Calculated properties

crystal & symmetry & theory & result & measured \\
\hline
La2Mg4RuPd & Amm2 & r²SCAN & ω$_p$ 2.81 eV; RMS Fermi velocity 3.39 ×10⁵ m/s; ρλ 23.7 ×10⁻¹⁶ Ω m²; smallest intraband plasma frequency 1.80 eV; maximum plasma energy ħω_p 3.64 eV; best-axis ρλ 13.9 ×10⁻¹⁶ Ω m² & - \\
ordered Ba$_{0.5}$Sr$_{0.5}$Sb$_2$ & Pm, No. 6 & r²SCAN+rVV10 & ω$_p$ 0.62 eV; RMS Fermi velocity 3.09 ×10⁵ m/s; ρλ 442 ×10⁻¹⁶ Ω m²; smallest intraband plasma frequency 0.40 eV; maximum plasma energy ħω_p 0.75 eV; best-axis ρλ 330 ×10⁻¹⁶ Ω m² & - \\
Au$_6$Bi$_5$ & Cmmm, No. 65 & r²SCAN & ω$_p$ 6.13 eV; RMS Fermi velocity 9.34 ×10⁵ m/s; ρλ 12.9 ×10⁻¹⁶ Ω m²; smallest intraband plasma frequency 5.01 eV; maximum plasma energy ħω_p 6.87 eV; best-axis ρλ 10.6 ×10⁻¹⁶ Ω m² & - \\
Ba$_3$Pt$_4$Ga$_4$ & Cmcm, No. 63 & r²SCAN & ω$_p$ 2.79 eV; RMS Fermi velocity 4.16 ×10⁵ m/s; ρλ 28.5 ×10⁻¹⁶ Ω m²; smallest intraband plasma frequency 2.31 eV; maximum plasma energy ħω_p 3.21 eV; best-axis ρλ 23.7 ×10⁻¹⁶ Ω m² & - \\
Y$_{10}$Ga$_3$Te$_3$ & P-62m, No. 189 & r²SCAN & ω$_p$ 1.63 eV; RMS Fermi velocity 2.15 ×10⁵ m/s; ρλ 44.0 ×10⁻¹⁶ Ω m²; smallest intraband plasma frequency 1.55 eV; maximum plasma energy ħω_p 1.77 eV; best-axis ρλ 41.9 ×10⁻¹⁶ Ω m² & - \\
La$_3$TeO$_7$ & Cmcm, No. 63 & r²SCAN & ω$_p$ 1.53 eV; RMS Fermi velocity 3.71 ×10⁵ m/s; ρλ 81.0 ×10⁻¹⁶ Ω m²; smallest intraband plasma frequency 0.33 eV; maximum plasma energy ħω_p 2.59 eV; best-axis ρλ 28.5 ×10⁻¹⁶ Ω m² & - \\
PaSc$_3$Ru$_3$ & R3m, No. 160 & r²SCAN & ω$_p$ 1.45 eV; RMS Fermi velocity 1.84 ×10⁵ m/s; ρλ 47.7 ×10⁻¹⁶ Ω m²; smallest intraband plasma frequency 1.35 eV; maximum plasma energy ħω_p 1.49 eV; best-axis ρλ 45.9 ×10⁻¹⁶ Ω m² & - \\
MgCoAl$_3$ & Pnma, No. 62 & r²SCAN & ω$_p$ 3.92 eV; RMS Fermi velocity 4.02 ×10⁵ m/s; ρλ 13.8 ×10⁻¹⁶ Ω m²; smallest intraband plasma frequency 3.40 eV; maximum plasma energy ħω_p 4.77 eV; best-axis ρλ 9.73 ×10⁻¹⁶ Ω m² & - \\
Sr$_2$LaSb$_2$ & P-3m1, No. 164 & r²SCAN+rVV10 & ω$_p$ 1.80 eV; RMS Fermi velocity 3.25 ×10⁵ m/s; ρλ 51.7 ×10⁻¹⁶ Ω m²; smallest intraband plasma frequency 1.54 eV; maximum plasma energy ħω_p 1.91 eV; best-axis ρλ 46.7 ×10⁻¹⁶ Ω m² & - \\
RhPdZnSn & I-4m2, No. 119 & r²SCAN & ω$_p$ 6.43 eV; RMS Fermi velocity 8.08 ×10⁵ m/s; ρλ 10.8 ×10⁻¹⁶ Ω m²; smallest intraband plasma frequency 5.42 eV; maximum plasma energy ħω_p 8.08 eV; best-axis ρλ 7.28 ×10⁻¹⁶ Ω m² & - \\
Y$_5$Ga$_2$Bi$_2$ & Cmce, No. 64 & r²SCAN+rVV10 & ω$_p$ 1.06 eV; RMS Fermi velocity 2.07 ×10⁵ m/s; ρλ 99.9 ×10⁻¹⁶ Ω m²; smallest intraband plasma frequency 0.63 eV; maximum plasma energy ħω_p 1.27 eV; best-axis ρλ 70.8 ×10⁻¹⁶ Ω m² & - \\
TiNi$_{15}$Sn$_4$ & P4/mmm, No. 123 & r²SCAN & ω$_p$ 1.92 eV; RMS Fermi velocity 1.83 ×10⁵ m/s; ρλ 29.2 ×10⁻¹⁶ Ω m²; smallest intraband plasma frequency 1.55 eV; maximum plasma energy ħω_p 2.08 eV; best-axis ρλ 25.7 ×10⁻¹⁶ Ω m² & - \\
Mn$_2$RhIr$_6$ & C2/m, No. 12 & r²SCAN & ω$_p$ 3.09 eV; RMS Fermi velocity 2.40 ×10⁵ m/s; ρλ 13.8 ×10⁻¹⁶ Ω m²; smallest intraband plasma frequency 2.90 eV; maximum plasma energy ħω_p 3.30 eV; best-axis ρλ 12.4 ×10⁻¹⁶ Ω m² & - \\
Zr$_2$NbZn & P4/mmm, No. 123 & r²SCAN & ω$_p$ 5.12 eV; RMS Fermi velocity 4.29 ×10⁵ m/s; ρλ 8.59 ×10⁻¹⁶ Ω m²; smallest intraband plasma frequency 4.06 eV; maximum plasma energy ħω_p 5.57 eV; best-axis ρλ 7.30 ×10⁻¹⁶ Ω m² & - \\
Ni$_2$PtZn$_2$ & C2/m, No. 12 & r²SCAN & ω$_p$ 4.76 eV; RMS Fermi velocity 4.08 ×10⁵ m/s; ρλ 10.1 ×10⁻¹⁶ Ω m²; smallest intraband plasma frequency 4.55 eV; maximum plasma energy ħω_p 5.15 eV; best-axis ρλ 9.39 ×10⁻¹⁶ Ω m² & - \\
Sc5Mg2Cu2In & P4/mbm & r²SCAN & ω$_p$ 3.01 eV; RMS Fermi velocity 2.87 ×10⁵ m/s; ρλ 17.5 ×10⁻¹⁶ Ω m²; smallest intraband plasma frequency 1.94 eV; maximum plasma energy ħω_p 4.44 eV; best-axis ρλ 8.91 ×10⁻¹⁶ Ω m² & - \\
Zn$_3$Cr$_3$O$_8$ & R-3m, No. 166 & r²SCAN+U & ω$_p$ 0.92 eV; RMS Fermi velocity 1.08 ×10⁵ m/s; ρλ 66.2 ×10⁻¹⁶ Ω m²; smallest intraband plasma frequency 0.81 eV; maximum plasma energy ħω_p 1.11 eV; best-axis ρλ 49.8 ×10⁻¹⁶ Ω m² & - \\
ZrNiRhZn & I-4m2, No. 119 & r²SCAN & ω$_p$ 4.60 eV; RMS Fermi velocity 5.93 ×10⁵ m/s; ρλ 14.0 ×10⁻¹⁶ Ω m²; smallest intraband plasma frequency 2.69 eV; maximum plasma energy ħω_p 7.00 eV; best-axis ρλ 5.98 ×10⁻¹⁶ Ω m² & - \\
PuHgInSb & Pmmm, No. 47 & r²SCAN+rVV10 & ω$_p$ 2.19 eV; RMS Fermi velocity 2.60 ×10⁵ m/s; ρλ 36.4 ×10⁻¹⁶ Ω m²; smallest intraband plasma frequency 2.12 eV; maximum plasma energy ħω_p 2.31 eV; best-axis ρλ 32.5 ×10⁻¹⁶ Ω m² & - \\
LaPd$_4$In$_8$ & I4/mmm, No. 139 & r²SCAN & ω$_p$ 4.32 eV; RMS Fermi velocity 6.70 ×10⁵ m/s; ρλ 19.1 ×10⁻¹⁶ Ω m²; smallest intraband plasma frequency 4.12 eV; maximum plasma energy ħω_p 4.42 eV; best-axis ρλ 18.6 ×10⁻¹⁶ Ω m² & - \\
Nb$_4$CoGe & P4/mcc, No. 124 & r²SCAN & ω$_p$ 2.27 eV; RMS Fermi velocity 2.00 ×10⁵ m/s; ρλ 21.2 ×10⁻¹⁶ Ω m²; smallest intraband plasma frequency 2.17 eV; maximum plasma energy ħω_p 2.45 eV; best-axis ρλ 19.6 ×10⁻¹⁶ Ω m² & - \\
CrP (chromium monophosphide) & Pnma, No. 62 & r²SCAN & ω$_p$ 0.98 eV; RMS Fermi velocity 1.62 ×10⁵ m/s; ρλ 98.8 ×10⁻¹⁶ Ω m²; smallest intraband plasma frequency 0.88 eV; maximum plasma energy ħω_p 1.14 eV; best-axis ρλ 76.3 ×10⁻¹⁶ Ω m² & - \\
YCo$_4$As$_2$ & P4$_2$/mnm, No. 136 & r²SCAN & ω$_p$ 2.65 eV; RMS Fermi velocity 2.27 ×10⁵ m/s; ρλ 22.1 ×10⁻¹⁶ Ω m²; smallest intraband plasma frequency 2.09 eV; maximum plasma energy ħω_p 3.51 eV; best-axis ρλ 14.2 ×10⁻¹⁶ Ω m² & - \\
CuGe3P4 & Pmn21 & r²SCAN & ω$_p$ 3.58 eV; RMS Fermi velocity 8.71 ×10⁵ m/s; ρλ 34.8 ×10⁻¹⁶ Ω m²; smallest intraband plasma frequency 0.94 eV; maximum plasma energy ħω_p 6.05 eV; best-axis ρλ 12.5 ×10⁻¹⁶ Ω m² & - \\
Sr$_2$Ru$_{12}$P$_7$ & P-6, No. 174 & r²SCAN & ω$_p$ 1.65 eV; RMS Fermi velocity 1.87 ×10⁵ m/s; ρλ 37.5 ×10⁻¹⁶ Ω m²; smallest intraband plasma frequency 1.01 eV; maximum plasma energy ħω_p 2.47 eV; best-axis ρλ 17.3 ×10⁻¹⁶ Ω m² & - \\
cubic trivanadium silicide & - & r²SCAN & ω$_p$ 3.37 eV; RMS Fermi velocity 2.17 ×10⁵ m/s; ρλ 10.1 ×10⁻¹⁶ Ω m²; current spin polarization -42 % & plasma energy = 3.4 eV (Drude fit to optical constants) \\
ScMg$_2$Rh$_2$ & Cmmm, No. 65 & r²SCAN & ω$_p$ 4.75 eV; RMS Fermi velocity 7.05 ×10⁵ m/s; ρλ 16.7 ×10⁻¹⁶ Ω m²; smallest intraband plasma frequency 4.04 eV; maximum plasma energy ħω_p 5.79 eV; best-axis ρλ 12.2 ×10⁻¹⁶ Ω m² & - \\
Fe3Ni12Cu & P4/mmm & r²SCAN & ω$_p$ 6.04 eV; RMS Fermi velocity 4.92 ×10⁵ m/s; ρλ 9.01 ×10⁻¹⁶ Ω m²; smallest intraband plasma frequency 5.92 eV; maximum plasma energy ħω_p 6.10 eV; best-axis ρλ 8.27 ×10⁻¹⁶ Ω m² & - \\
La2AuGe & P21/m & r²SCAN & ω$_p$ 2.15 eV; RMS Fermi velocity 2.72 ×10⁵ m/s; ρλ 30.9 ×10⁻¹⁶ Ω m²; smallest intraband plasma frequency 1.72 eV; maximum plasma energy ħω_p 2.56 eV; best-axis ρλ 23.2 ×10⁻¹⁶ Ω m² & - \\
Ca$_3$Pt$_2$As$_4$ & C2/m, No. 12 & r²SCAN & ω$_p$ 3.42 eV; RMS Fermi velocity 5.27 ×10⁵ m/s; ρλ 25.4 ×10⁻¹⁶ Ω m²; smallest intraband plasma frequency 1.79 eV; maximum plasma energy ħω_p 4.67 eV; best-axis ρλ 15.6 ×10⁻¹⁶ Ω m² & - \\
Cs3AgCd2F9 & P-3m1 & r²SCAN & ω$_p$ 0.86 eV; RMS Fermi velocity 1.66 ×10⁵ m/s; ρλ 116 ×10⁻¹⁶ Ω m²; smallest intraband plasma frequency 0.43 eV; maximum plasma energy ħω_p 1.01 eV; best-axis ρλ 85.2 ×10⁻¹⁶ Ω m² & - \\
Zn13Ga3 & Amm2 & r²SCAN & ω$_p$ 6.40 eV; RMS Fermi velocity 10.2 ×10⁵ m/s; ρλ 13.1 ×10⁻¹⁶ Ω m²; smallest intraband plasma frequency 6.27 eV; maximum plasma energy ħω_p 6.64 eV; best-axis ρλ 12.3 ×10⁻¹⁶ Ω m² & - \\